Simulation summary

Q: What does Stillinger-Weber (force field) give for trigonal HgZnSSe (P3m1, No. 156) (remark: without LO-TO splitting)?
A: The ω_max(Γ) is 423 cm⁻¹.

Q: What does DFT-PBEsol give for orthorhombic BaSrTi₂O₆ (Amm2, No. 38) ((001) biaxial strain, ε = +3%) (remark: without LO-TO splitting)?
A: The ω_max(Γ) is 631 cm⁻¹.

Q: What does DFT-PBEsol give for VWN2 (P-3m1) (remark: without LO-TO splitting)?
A: The ω_max(Γ) is 637 cm⁻¹.

Q: What does PET-OMAD-S (machine-learned potential) give for rhombohedral Ta₃MoS₆ (R3, No. 146) (remark: without LO-TO splitting)?
A: The ω_max(Γ) is 455 cm⁻¹.

Task: estimate the MACE-MPA-0 (machine-learned potential) result for a nanosheet of HfS₂ (uniaxially strained in-plane by +3%, normal to a shortest lattice vector) (remark: without LO-TO splitting).
Answer: ω_max(Γ) 316 cm⁻¹

Q: What does PET-MAD-S 1.6+D3(BJ) (machine-learned potential) give for Hf3TiS4Se4 (P3m1) (remark: without LO-TO splitting)?
A: The ω_max(Γ) is 331 cm⁻¹.

Q: What does DFT-r2SCAN give for NaCl-type LaSb (remark: without LO-TO splitting)?
A: The ω_max(Γ) is 117 cm⁻¹.

Experiment gives unstrained InGaP2 (alloy, F-43m) a highest zone-centre phonon of 372 cm⁻¹ (infrared transmission).
Q: What does DFT-PBEsol give for CuAu-ordered InGaP2 (P-4m2) (+1.5% uniaxial strain along [110]) (remark: without LO-TO splitting)?
A: The ω_max(Γ) is 334 cm⁻¹.

Task: estimate the PET-OMAD-S (machine-learned potential) result for trigonal PbGe₂ (P-3m1, No. 164) (remark: without LO-TO splitting).
Answer: ω_max(Γ) 245 cm⁻¹

In the lab, unstrained SnTe (rock salt, Fm-3m) shows a zone-centre TO phonon of 3.2 meV (4 K).
Task: estimate the SevenNet-0 (machine-learned potential) result for rock-salt SnTe (Fm-3m, No. 225) ((001) biaxial strain, ε = -3%) (remark: without LO-TO splitting).
Answer: ω_max(Γ) 58 cm⁻¹

Q: What does DFT-PBE give for InBN2 (R3m) (remark: without LO-TO splitting)?
A: The ω_max(Γ) is 1137 cm⁻¹.

Q: What does revPBE give for a nanosheet of ZrTe₂ (remark: without LO-TO splitting)?
A: The ω_max(Γ) is 206 cm⁻¹.

Task: estimate the SevenNet-0 (machine-learned potential) result for hexagonal InScO₃ (P6₃/mmc, No. 194) (remark: without LO-TO splitting).
Answer: ω_max(Γ) 599 cm⁻¹

Q: What does DFT-PBE give for PbSbAsO6 (P312) (+1% biaxial strain in the (0001) plane) (remark: without LO-TO splitting)?
A: The ω_max(Γ) is 647 cm⁻¹.

Q: What does SevenNet-0+D3(BJ) (machine-learned potential) give for hexagonal ScNbAs₂ (P-6m2, No. 187) (remark: without LO-TO splitting)?
A: The ω_max(Γ) is 239 cm⁻¹.

Task: estimate the PET-OMat-S (machine-learned potential) result for trigonal Cd₅ZnS₅Se (P31m, No. 157) (remark: without LO-TO splitting).
Answer: ω_max(Γ) 283 cm⁻¹